Computed values

In₂Al₃As₃P₂ (R3m, #160) was studied in PET-OMat-S (machine-learned potential), where its B_0 equals 64 GPa. MgVRh₂ (P4/mmm, #123) was studied in PET-OMat-S (machine-learned potential), where its elastic stiffness c44 equals 82.81 GPa, its polycrystalline Poisson's ratio ν (Hill average) equals 0.300, its polycrystalline longitudinal elastic wave velocity v_l equals 5.196 km/s, its polycrystalline transverse sound velocity equals 2.777 km/s and its Debye temperature (elastic) equals 378.0 K. RbFeSe₂ (C2/c, #15) (ε_biax = -0.8% in the (010) plane) was studied in HSE12s, where its largest on-site spin moment equals 3.872 Bohr magnetons. Experimentally, unstrained RbFeSe2 (C2/c) has an ordered moment of 2.66 μB (powder, for Fe, neutron diffraction). Within GGA-PBEsol, RbBe₂F₅ (C2, #5) (applied [001]–[010] shear of +2.25%) is found to have a calculated band gap of 7.24 eV. Within rVV10, HfTiSSe₃ (P3m1, #156) (at 1.5 gigapascals) is found to have a wavenumber of the lowest-lying optical phonon at the Brillouin zone centre (negative if imaginary) of 30.78 cm⁻¹. Within r2SCAN meta-GGA, CaF2-type nickel disilicide (ε_biax = +2.25% in the (110) plane) is found to have a calculated density of 4.756 g/cm^3, a mean nearest-neighbor separation of 2.339 Å, a shortest Si–neighbor distance in the first coordination shell of 2.339 Å, a maximum first-shell Si–neighbour separation r_max of 2.369 Å and a perpendicular strain ε_⊥ along the (110) normal of -1.679 %. Measurements on unstrained NiSi2 (Fm-3m) find a density of 4.86 g/cm³. ordered HgS₀.₇₅Se₀.₂₅ (I4/mmm, #139) was studied in r2SCAN meta-GGA, where its atomic volume equals 21.7 Å3/atom. Na2YCuI5Br (P1) was studied in r2SCAN+D3(BJ)-ATM, where its calculated minimum vertical band gap equals 2.924 eV. ScCo₂Hf (Fm3̄m, #225) was studied in GGA-PBEsol, where its average DOS within approximately ±0.2 eV of the Fermi level equals 0.615 states/eV per atom, its Fermi-surface average of v_F equals 4.117 10⁵ m/s, its spin polarization P close to the Fermi level equals 13.79 % and its largest on-site spin moment equals 0.659 Bohr magnetons. BaMg₂PAs (P3m1, #156) was studied in PET-OMat-S (machine-learned potential), where its atomic volume equals 26.5 Å3/atom. Within DFT-LDA, Ti3Mo3Al2 (Pmm2) (on the lattice of W3Mo3Al2) is found to have a calculated band gap of 0.00 eV. Ba2LaSbO6 (Fm-3m) (on the lattice of Ba2HoSbO6) was studied in MACE-MPA-0 (machine-learned potential), where its wavenumber of the lowest-lying optical phonon at the Brillouin zone centre (negative if imaginary) equals -129.1 cm⁻¹. LaZn₂Sb (P4/mmm, #123) was studied in vdW-DF-C09, where its average DOS within approximately ±0.2 eV of the Fermi level equals 0.444 states/eV per atom and its Fermi-surface average of v_F equals 5.826 10⁵ m/s. Within HSE06 hybrid DFT, ScZrIn (I4mm) is found to have an elastic stiffness c13 of 71.62 GPa, an elastic stiffness c33 of 101.0 GPa, an elastic stiffness c44 of 90.49 GPa, a polycrystalline Poisson's ratio ν (Hill average) of 0.277, a polycrystalline longitudinal elastic wave velocity v_l of 4.824 km/s and a polycrystalline transverse sound velocity of 2.680 km/s. LiTaOsSi (F-43m) was studied in DFT-LDA, where its direction-averaged hole mass m_h (harmonic mean) equals 0.484 m0. ZrWGe₂Si₂ (C2/m, #12) was studied in GGA-PBEsol, where its average DOS within approximately ±0.2 eV of the Fermi level equals 0.300 states/eV per atom, its G_VRH equals 118.5 GPa, its Young's modulus E in the Hill approximation equals 282.9 GPa, its Drude plasma energy ħω_p averaged over directions equals 4.973 eV, its bulk resistivity × MFP, directional mean equals 14.85 10⁻¹⁶ Ω m² and its polycrystalline Poisson's ratio ν (Hill average) equals 0.194. ReRh₂ (Cmcm, #63) was studied in mBEEF, where its average DOS within approximately ±0.2 eV of the Fermi level equals 0.582 states/eV per atom. strontium difluoride (P6̄2m, #189) (in the BaF₂ lattice) was studied in GGA-PBEsol, where its wavenumber of the lowest-lying optical phonon at the Brillouin zone centre (negative if imaginary) equals -80.21 cm⁻¹, its mean electronic dielectric constant ε_∞ equals 2.332, its orientationally averaged refractive index in the long-wavelength limit equals 1.527 and its optical birefringence (extraordinary minus ordinary) equals -0.018. Experiment gives unstrained SrF2 (Fm-3m) a refractive index of 1.5 (at 200 nm). Experiment gives unstrained SrF2 (fluorite, Fm-3m) an electronic permittivity of 2.07. Within r2SCAN meta-GGA, La₃Y₃Bi₃TeSe₂ (Cm, #8) is found to have an average bond length from Te to its 6 closest atoms of 3.173 Å and an average bond length from Se to its 6 closest atoms of 3.065 Å. ordered Mg₀.₅Cd₀.₅Se (P4̄m2, #115) (ε_biax = -3.6% in the (001) plane) was studied in TM, where its energy difference ΔE with respect to the unstrained lattice equals 9.450 meV atom⁻¹ and its average in-plane stress (tensile positive) equals -1.571 GPa. ordered AlP₀.₂Sb₀.₈ (I4̄, #82) (ε_biax = +2.4% in the (001) plane) was studied in EV93, where its calculated minimum vertical band gap equals 1.764 eV. LaSn₂Sb (P4/mmm, #123) was studied in HSE12s, where its wavenumber of the lowest-lying optical phonon at the Brillouin zone centre (negative if imaginary) equals 46.48 cm⁻¹. LaPd₂Si (R3̄m, #166) was studied in GGA-PBEsol, where its Debye temperature (elastic) equals 232.4 K. Within GGA-PBEsol, A-type Y2O3 (P-3m1) (+2.4% biaxial strain in the (0001) plane, other dimensions held) is found to have an energy difference ΔE with respect to the unstrained lattice of 17.74 meV atom⁻¹ and an average in-plane stress (tensile positive) of 8.714 GPa. V₂Ni₃ (I4/mmm, #139) (in the V₂Pd₃ lattice) was studied in DFT-LDA, where its calculated band gap equals 0.00 eV. Within HSE06 hybrid DFT, ordered In₀.₆₂₅Al₀.₃₇₅As (R3m, #160) is found to have a calculated band gap of 0.94 eV. CaBe₂PAs (I4mm, #107) was studied in r2SCAN meta-GGA, where its enthalpy of formation equals -0.72 eV/atom. Within GGA-PBEsol, LiHSe (R3m) is found to have an enthalpy of formation of -0.59 eV/atom. Within r2SCAN meta-GGA, Hf₂TiZr₆Ag₃ (Cmmm, #65) is found to have an atomic volume of 21.0 Å3/atom. WOBr3 (C2/m) (+2% uniaxial strain along [100], other dimensions held) was studied in vdW-DF-cx, where its average DOS within approximately ±0.2 eV of the Fermi level equals 0.984 states/eV per atom, its energy difference ΔE with respect to the unstrained lattice equals 0.754 meV atom⁻¹ and its uniaxial stress (+ tensile, − compressive) equals 0.437 GPa. NaLa₂TaS₃O₃ (Pc, #7) was studied in r2SCAN meta-GGA, where its average nearest-neighbor distance for oxygen atoms equals 1.975 Å and its average nearest-neighbor distance for sulfur atoms equals 2.477 Å. Within PBEsol+U, ZnNi₂V₂O₈ (Cmce, #64) (remark: doubtful: it includes the strain energy of another functional's geometry) is found to have a formation energy referenced to the Cmce phases of Zn₃V₂O₈ and Ni₃V₂O₈ of 1.029 meV atom⁻¹.